First-principles data

| crystal | space group | case | experiment | functional | remark | E_f [eV per atom] |
|---|---|---|---|---|---|---|
| Al₄BAs₄Sb | R3m | - | - | TM | doubtful: it includes the strain energy of another functional's geometry | -0.06 |
| Sc6AsP4Bi | C2/m | - | - | MACE-MPA-0 (machine-learned potential) | - | -1.28 |
| CdHg₂S₂Se | R3m | - | - | PBEsol+D3(BJ) | doubtful: it includes the strain energy of another functional's geometry | -0.30 |
| Pd3Cu2 | R-3m | - | - | hybrid DFT (HSE06) | doubtful: it includes the strain energy of another functional's geometry | -0.06 |
| Cd₂Pb₂SSe₃ | P3m1 | - | - | DFT (PBEsol) | - | -0.42 |
| Ba₄BiTe₂Br | I4/mmm | - | - | r²SCAN+D3(BJ) | doubtful: it includes the strain energy of another functional's geometry | -1.95 |
| Pt₂NiSn | P4/mmm | - | - | hybrid DFT (HSE06) | - | -0.46 |
| CuTa₂Sb₃ | P4̄m2 | - | - | MACE-MPA-0 (machine-learned potential) | - | -0.03 |
| Mn₅Pt₄Au | P4/mmm | - | - | DFT-LDA | not the ground state; doubtful: it includes the strain energy of another functional's geometry | 0.02 |
| HfSn₃S₄Te₄ | C2 | - | - | DFT (r2SCAN) | doubtful: it includes the strain energy of another functional's geometry | -0.54 |
| MgZrIrIn | F4̄3m | - | - | SevenNet-0 (machine-learned potential) | - | -0.39 |
| Sc₈Ru₂LiZn | I4/mmm | - | - | DFT (PBEsol) | - | -0.23 |
| AgInTe₂ (silver indium telluride) | Pna2₁ | - | AgInTe2 (I-42d): formation enthalpy = -115.1 kJ/mol (powder, 298 K, solid-state EMF at 420-489 K) | SevenNet-l3i5 (machine-learned potential) | - | -0.30 |
| GeBiS | C2/m | - | - | MACE-MPA-0 (machine-learned potential) | doubtful: it includes the strain energy of another functional's geometry | -0.13 |
| SrAuO₂ | C2/m | - | - | DFT (r2SCAN) | - | -1.72 |
| Nb₄AlSn | I422 | - | - | DFT (r2SCAN) | - | -0.08 |
| Pt2CuAl | P2/m | - | - | MACE-MPA-0 (machine-learned potential) | - | -0.53 |
| BaCu₂P₂ | I4/mmm | - | - | DFT-LDA | doubtful: it includes the strain energy of another functional's geometry | -0.58 |
| AgRuNi2C | P4/mmm | - | - | MACE-MPA-0 (machine-learned potential) | - | 0.26 |
| CaS₂C₂O₆F₆ | R3̄ | - | - | DFT-LDA | doubtful: it includes the strain energy of another functional's geometry | -1.97 |
| V₃Nb₃Ge₂Si | P6̄2m | spins ferromagnetic | - | DFT (PBEsol) | - | -0.52 |
| SnW₂O₈ | P3̄m1 | - | - | r²SCAN+D3(BJ) | - | -2.10 |
| RhPdIn₂ | P4/mmm | started as P4/mmm (form 2) | - | PET-OMat-S (machine-learned potential) | - | -0.44 |
| In₂AlNAs₂ | P3̄m1 | - | - | hybrid DFT (HSE06) | doubtful: it includes the strain energy of another functional's geometry | 0.11 |